Calculated properties

Crystal  Space group  Case  Method  Remark  Computed electronic band gap [eV]  experimental value
VInBiF6  P3  -  DFT (LDA)  -  0.3  -
Ga<sub>2</sub>MnV  F-43m, cubic  -  DFT (LDA)  -  0.0  -
AsCdCs<sub>2</sub>MgP  I2<sub>1</sub>2<sub>1</sub>2<sub>1</sub>, orthorhombic  -  DFT-PBEsol  -  0.7  -
TaPt  Cmcm  -  OFR2  -  0.0  TaPt (phase not stated): band gap 0 eV (a metal, no gap)
Cl<sub>6</sub>Li<sub>2</sub>RbY  R-3, rhombohedral  +1.8% [0001]/[1-100] shear strain  TPSSh  -  6.4  -
LiPN2  I-42d  -  DFT (LDA)  -  3.6  -
SSe<sub>5</sub>Zn<sub>6</sub>  P31m, trigonal  -  DFT-PBEsol  -  1.4  -
IrRh<sub>3</sub>  P4/mmm, tetragonal  -  DFT (LDA)  -  0.0  -
SnGe3  P-4m2  +1% biaxial strain in the (001) plane  DFT-r2SCAN  -  0.0  -
CN<sub>3</sub>Nb<sub>2</sub>Ta<sub>2</sub>  Pmm2, orthorhombic  -  DFT-HSE06  -  0.0  -
Mg<sub>2</sub>Pb<sub>2</sub>SSe<sub>3</sub>  P3m1, trigonal  -  PBE0  -  2.3  -
CoIn<sub>5</sub>Lu  P4/mmm, tetragonal  -  DFT-PBEsol  -  0.0  -
silicon tetrafluoride (SiF<sub>4</sub>)  I-43m, cubic  at 8 gigapascals  DFT (LDA)  -  7.9  -
InAl3N4  R3m  -  DFT-HSE06  -  2.5  -
Hf<sub>2</sub>S<sub>3</sub>Se  Pm, monoclinic  -  DFT-HSE06  -  1.6  -
Au<sub>2</sub>BrI  P-42<sub>1</sub>m, tetragonal  -  GW (G0W0@HSE06)  -  2.5  -
Hf<sub>2</sub>PTe<sub>2</sub>  R-3m, rhombohedral  in the Hf<sub>2</sub>PSe<sub>2</sub> lattice  HISS+SOC  -  0.0  -
MgYAu2Hg2  P-3m1  -  DFT-r2SCAN  -  0.0  -
AlAsBiIn  P-4m2, tetragonal  in the InAlAsSb lattice  DFT-HSE06  -  0.2  -
BiKLaRbSe<sub>4</sub>  P2/m, monoclinic  -  DD-RSH-CAM  -  2.7  -
AlN<sub>4</sub>Sc<sub>3</sub>  C2/m, monoclinic  -  DFT-HSE06  -  1.3  -
Y2ZnSnN4  Pm  -  HSEsol  -  1.1  -
CsGaS<sub>2</sub>-mC16  C2/c, monoclinic  -  DFT-HSE06  -  4.3  -
half-Heusler IrSbTi  -  -1.2% [110] uniaxial strain  DFT-HSE06  -  1.7  unstrained IrSbTi (F-43m): optical gap 2.4 eV (diffuse reflectance)
AlBiO<sub>2</sub>  C2/m, monoclinic  -  HISS  -  0.0  -
Mn<sub>2</sub>Nb<sub>3</sub>Pd  P4/mmm, tetragonal  -  DFT-r2SCAN  -  0.0  -
FrTl2NbS4  I-42m  +1.6% uniaxial strain along [110], other dimensions held  DFT-HSE06  -  3.4  -
Al<sub>2</sub>In<sub>3</sub>P<sub>4</sub>Sb  R3m, rhombohedral  -  r2SCAN+D3(BJ)-ATM  doubtful: the gap is so narrow that the bands may be crossed or inverted  0.1  -
Pb<sub>4</sub>S<sub>3</sub>Se<sub>3</sub>Te<sub>2</sub>  P3m1, trigonal  -  WC  -  0.0  -
AlCuHg<sub>2</sub>Te<sub>4</sub>  I-4, tetragonal  -  evGW@r2SCAN  -  0.7  -
Mg<sub>2</sub>SeTe  P3m1, trigonal  at 1.5 gigapascals  revPBE0  -  3.4  -
Y2ScInN4  P4mm  -2% biaxial strain in the (001) plane  DFT-r2SCAN  -  0.8  -